Ba2ZnO3 (C2/c): theory against experiment

Volume
- calculated, the RPA on the volume (on r2SCAN's orbitals): 17.39 Å³/atom
- calculated, GGA-PBE: 17.99 Å³/atom
- calculated, r2SCAN0: 17.21 Å³/atom
- calculated, GGA-PBEsol: 16.98 Å³/atom
- calculated, HSE06 hybrid DFT: 17.45 Å³/atom
- calculated, rigid-ion Morse (force field): 17.45 Å³/atom
- calculated, r2SCAN meta-GGA: 17.41 Å³/atom
- calculated, r2SCAN+rVV10: 17.14 Å³/atom
- calculated, r2SCANh: 17.33 Å³/atom
- calculated, MACE-MPA-0 (machine-learned potential): 18.33 Å³/atom
- experiment: 17.36 Å³/atom (diffraction)